Within DFT (PBEsol), MgZnSe2 (R-3m) is found to have a shear modulus (Hill average) of 35.55 GPa, a Young's modulus (Hill average) of 91.78 GPa, an elastic constant C11 of 124.7 GPa, an elastic constant C12 of 51.68 GPa and an elastic constant C13 of 43.03 GPa.
Within MACE-MPA-0 (machine-learned potential), cubic La3Pd3As4 (I-43d, cubic) is found to have a shear modulus (Hill average) of 15.86 GPa, a Young's modulus (Hill average) of 44.21 GPa, an elastic constant C11 of 91.14 GPa, an elastic constant C12 of 58.18 GPa, an elastic constant C44 of 15.47 GPa and a Poisson's ratio (Hill average) of 0.394.
1T-tin diselenide (P-3m1, trigonal) was studied in PET-MAD-S 1.6+D3(BJ) (machine-learned potential), where its shear modulus (Hill average) equals 19.33 GPa, its Young's modulus (Hill average) equals 49.44 GPa, its elastic constant C11 equals 106.7 GPa, its elastic constant C12 equals 39.51 GPa, its elastic constant C13 equals 14.58 GPa and its elastic constant C33 equals 37.94 GPa.
rhombohedral PtAgCu2 (R-3m, rhombohedral) was studied in PET-OMat-S (machine-learned potential), where its shear modulus (Hill average) equals 50.18 GPa, its Young's modulus (Hill average) equals 135.4 GPa, its elastic constant C11 equals 243.4 GPa, its elastic constant C12 equals 114.1 GPa, its elastic constant C13 equals 101.7 GPa and its elastic constant C33 equals 224.8 GPa.
Within MACE-MPA-0 (machine-learned potential), monoclinic LiCrS2 (C2/m, monoclinic) is found to have a shear modulus (Hill average) of 38.39 GPa, a Young's modulus (Hill average) of 96.71 GPa, a highest zone-centre vibration of the computed cell of 333.3 cm⁻¹, a Poisson's ratio (Hill average) of 0.259, a longitudinal speed of sound in a polycrystal of 6.086 km/s and a transverse speed of sound in a polycrystal of 3.469 km/s.
As measured, AlN (P63mc) has a shear modulus of 135 GPa (isotropic average of measured elastic constants), a Young's modulus of 350 GPa (typical value), a C11 of 410 GPa (wurtzite, 300 K), a C12 of 148.5 GPa (single crystal, ultrasonic pulse-echo), a C13 of 100 GPa and a C33 of 395 GPa (hexagonal, single crystal, 298 K). Within PET-MAD-S 1.6 (machine-learned potential), wurtzite aluminum nitride is found to have a shear modulus (Hill average) of 126.5 GPa, a Young's modulus (Hill average) of 311.4 GPa, an elastic constant C11 of 378.6 GPa, an elastic constant C12 of 118.0 GPa, an elastic constant C13 of 96.53 GPa and an elastic constant C33 of 358.0 GPa.
Within DFT-LDA, ScCd3C (Pm-3m) (on the lattice of ScAg3C) is found to have a shear modulus (Hill average) of 44.10 GPa, a Young's modulus (Hill average) of 122.6 GPa, an elastic constant C12 of 139.9 GPa and an elastic constant C44 of 32.35 GPa.
In the lab, WTe2 (Pmn21) shows a Young's modulus of 149.1 GPa (monolayer). Within rVV10, 2H-WTe2 (P63/mmc) is found to have a shear modulus (Hill average) of 28.91 GPa, a Young's modulus (Hill average) of 70.17 GPa, an energy relative to the Pmn21 structure of 33.02 meV/atom and a Poisson's ratio (Hill average) of 0.214.
tetragonal ScPtNiSi2 (I4mm, tetragonal) was studied in MACE-MPA-0 (machine-learned potential), where its shear modulus (Hill average) equals 24.27 GPa, its Young's modulus (Hill average) equals 68.73 GPa, its elastic constant C11 equals 160.1 GPa, its elastic constant C12 equals 109.7 GPa, its elastic constant C13 equals 145.4 GPa and its elastic constant C33 equals 172.6 GPa.
Within SevenNet-l3i5 (machine-learned potential), Th5Sb3 (P63/mcm) is found to have a shear modulus (Hill average) of 21.40 GPa, a Young's modulus (Hill average) of 58.43 GPa, an elastic constant C11 of 121.9 GPa, an elastic constant C12 of 70.82 GPa, an elastic constant C13 of 41.01 GPa and an elastic constant C33 of 108.2 GPa.
wurtzite SiGe (P63mc) was studied in DFT-LDA, where its shear modulus (Hill average) equals 62.11 GPa and its Young's modulus (Hill average) equals 150.2 GPa.
Within PET-OMat-S (machine-learned potential), cubic TiPtAl2 (Fm-3m, cubic) is found to have a shear modulus (Hill average) of 40.63 GPa, a Young's modulus (Hill average) of 110.9 GPa, an elastic constant C11 of 177.0 GPa, an elastic constant C12 of 117.0 GPa, an elastic constant C44 of 49.74 GPa and a Poisson's ratio (Hill average) of 0.365.
rhombohedral Mg2SeTe (R3m, rhombohedral) was studied in MACE-MPA-0 (machine-learned potential), where its shear modulus (Hill average) equals 14.58 GPa, its Young's modulus (Hill average) equals 39.30 GPa, its elastic constant C11 equals 66.64 GPa, its elastic constant C12 equals 31.99 GPa, its elastic constant C13 equals 28.97 GPa and its elastic constant C33 equals 73.35 GPa.
Within SevenNet-l3i5 (machine-learned potential), orthorhombic BaSrSnTiO6 (Pmm2, orthorhombic) is found to have a shear modulus (Hill average) of 81.57 GPa, a Young's modulus (Hill average) of 203.2 GPa, a Poisson's ratio (Hill average) of 0.245, a longitudinal speed of sound in a polycrystal of 6.378 km/s, a transverse speed of sound in a polycrystal of 3.705 km/s and an elastic Debye temperature of 512.5 K.
In2Ga2AlSb5 (R3m) was studied in MACE-MPA-0+D3(BJ) (machine-learned potential), where its shear modulus (Hill average) equals 21.27 GPa, its Young's modulus (Hill average) equals 55.89 GPa, its elastic constant C11 equals 84.33 GPa, its elastic constant C12 equals 34.37 GPa, its elastic constant C13 equals 29.62 GPa and its elastic constant C33 equals 95.21 GPa.
tetragonal RbAgCl2 (P4/mmm, tetragonal) was studied in PET-OMat-S (machine-learned potential), where its shear modulus (Hill average) equals 8.97 GPa, its Young's modulus (Hill average) equals 23.88 GPa, its elastic constant C11 equals 34.17 GPa, its elastic constant C12 equals 22.95 GPa, its elastic constant C13 equals 12.82 GPa and its elastic constant C33 equals 46.87 GPa.
Within EAM (force field), orthorhombic Pd3Cu (Pmmm, orthorhombic) is found to have a shear modulus (Hill average) of 48.66 GPa, a Young's modulus (Hill average) of 133.8 GPa, a Poisson's ratio (Hill average) of 0.375, a longitudinal speed of sound in a polycrystal of 4.657 km/s, a transverse speed of sound in a polycrystal of 2.080 km/s and an elastic Debye temperature of 289.0 K.
Within PET-OMat-S (machine-learned potential), monoclinic TaNbW2 (C2/m, monoclinic) is found to have a shear modulus (Hill average) of 66.74 GPa, a Young's modulus (Hill average) of 182.8 GPa, a Poisson's ratio (Hill average) of 0.370, a longitudinal speed of sound in a polycrystal of 4.550 km/s, a transverse speed of sound in a polycrystal of 2.069 km/s and an elastic Debye temperature of 269.6 K.
chalcopyrite zinc silicon arsenide was studied in WC, where its shear modulus (Hill average) equals 44.12 GPa, its Young's modulus (Hill average) equals 112.5 GPa, its elastic constant C11 equals 125.3 GPa, its elastic constant C12 equals 63.79 GPa and its elastic constant C13 equals 63.25 GPa.
Within EAM (force field), Fe9Pt2Co (P4/mmm) is found to have a shear modulus (Hill average) of 87.70 GPa, a Young's modulus (Hill average) of 232.2 GPa, an elastic constant C11 of 375.1 GPa, an elastic constant C12 of 108.1 GPa, an elastic constant C13 of 185.7 GPa and an elastic constant C33 of 269.7 GPa.
In the lab, CoO (Fm-3m) shows a shear modulus of 70 GPa (cubic, polycrystal, 293 K), a Young's modulus of 186 GPa (cubic, polycrystal, 293 K), a C11 of 260 GPa (298 K), a C12 of 146.99 GPa (single crystal, 298 K) and a C44 of 83 GPa (rock salt, single crystal). Within rigid-ion Morse (force field), rock-salt CoO (Fm-3m) (remark: not the ground state) is found to have a shear modulus (Hill average) of 94.48 GPa, a Young's modulus (Hill average) of 236.7 GPa, an elastic constant C11 of 264.1 GPa, an elastic constant C12 of 107.1 GPa and an elastic constant C44 of 106.9 GPa.
trigonal GeSi5 (P3m1, trigonal) was studied in DFT-LDA, where its shear modulus (Hill average) equals 64.43 GPa, its Young's modulus (Hill average) equals 157.1 GPa, its elastic constant C11 equals 187.1 GPa, its elastic constant C12 equals 51.32 GPa and its elastic constant C13 equals 41.41 GPa.
Within PET-OMat-S (machine-learned potential), orthorhombic LuHfNbAl (Pmm2, orthorhombic) is found to have a shear modulus (Hill average) of 22.60 GPa, a Young's modulus (Hill average) of 62.61 GPa, a Poisson's ratio (Hill average) of 0.385, a longitudinal speed of sound in a polycrystal of 3.599 km/s, a transverse speed of sound in a polycrystal of 1.557 km/s and an elastic Debye temperature of 189.6 K.
SnSi2C3 (P3m1) was studied in PET-OMAD-S+D3(BJ) (machine-learned potential), where its shear modulus (Hill average) equals 126.2 GPa, its Young's modulus (Hill average) equals 308.3 GPa, its elastic constant C11 equals 368.8 GPa, its elastic constant C12 equals 96.24 GPa, its elastic constant C13 equals 73.75 GPa and its elastic constant C33 equals 442.0 GPa.
orthorhombic IrNi3Si8 (Cmmm, orthorhombic) was studied in MACE-MPA-0 (machine-learned potential), where its shear modulus (Hill average) equals 42.04 GPa, its Young's modulus (Hill average) equals 116.2 GPa, its Poisson's ratio (Hill average) equals 0.381, its longitudinal speed of sound in a polycrystal equals 6.114 km/s, its transverse speed of sound in a polycrystal equals 2.678 km/s and its elastic Debye temperature equals 373.6 K.
trigonal CaZnO2 (P3m1, trigonal) was studied in MACE-MPA-0 (machine-learned potential), where its shear modulus (Hill average) equals 21.97 GPa, its Young's modulus (Hill average) equals 60.84 GPa, its elastic constant C11 equals 125.0 GPa, its elastic constant C12 equals 76.94 GPa, its elastic constant C13 equals 74.25 GPa and its elastic constant C33 equals 98.19 GPa.
Within PET-OMAD-S (machine-learned potential), W2MoO9 (Cmmm) is found to have a shear modulus (Hill average) of 108.0 GPa and a Young's modulus (Hill average) of 268.2 GPa.
Within SevenNet-l3i5 (machine-learned potential), tetragonal Ba2BiNbO6 (P4/mmm, tetragonal) is found to have a shear modulus (Hill average) of 55.78 GPa, a Young's modulus (Hill average) of 142.3 GPa, an elastic constant C11 of 229.0 GPa, an elastic constant C12 of 51.22 GPa, an elastic constant C13 of 49.08 GPa and an elastic constant C33 of 196.9 GPa.
monoclinic Zr4Si3Ge (P2/m, monoclinic) was studied in PET-OMat-S (machine-learned potential), where its shear modulus (Hill average) equals 30.37 GPa, its Young's modulus (Hill average) equals 82.95 GPa, its Poisson's ratio (Hill average) equals 0.366, its longitudinal speed of sound in a polycrystal equals 4.969 km/s, its transverse speed of sound in a polycrystal equals 2.286 km/s and its elastic Debye temperature equals 289.2 K.
Within MACE-MPA-0 (machine-learned potential), rhombohedral Sc2YAlO6 (R3, rhombohedral) is found to have a shear modulus (Hill average) of 77.31 GPa, a Young's modulus (Hill average) of 201.2 GPa, an elastic constant C11 of 299.2 GPa, an elastic constant C12 of 140.1 GPa, an elastic constant C13 of 101.6 GPa and an elastic constant C33 of 247.9 GPa.
Within MACE-MPA-0 (machine-learned potential), AuInCr4Se8 (F-43m) is found to have a shear modulus (Hill average) of 18.02 GPa, a Young's modulus (Hill average) of 49.52 GPa, an elastic constant C11 of 80.43 GPa, an elastic constant C12 of 57.73 GPa and an elastic constant C44 of 24.58 GPa.
Within GFN1-xTB (tight binding), trigonal In3PAs2 (P3m1, trigonal) is found to have a shear modulus (Hill average) of 15.94 GPa, a Young's modulus (Hill average) of 43.77 GPa, an elastic constant C11 of 81.58 GPa, an elastic constant C12 of 48.18 GPa, an elastic constant C13 of 41.65 GPa and an elastic constant C33 of 91.20 GPa.